C15b ZrNi5 was studied in LAK, where its net spin moment equals 0.3 μ_B/atom.

Measurements on AgInO2 (R-3m) find a = 3.276, c = 18.875 Å (3-layer polytype, powder X-ray diffraction). 3R-AgInO2 was studied in BLYP, where its lattice parameter a equals 3.388 Å and its unit cell dimension c equals 19.278 Å.

As measured, Li (Im-3m) has a volume of 21.63 Å³/atom (293 K, diffraction). Within HSE, body-centered cubic Li is found to have a cell volume per atom of 21 A^3/atom.

When Cr3C2 (Pnma) is measured, the formation enthalpy is -87.8 kJ/mol (orthorhombic, 298 K). Within rVV10, Cr3C2 [Pnma] is found to have a formation energy per atom of 0.0 eV per atom.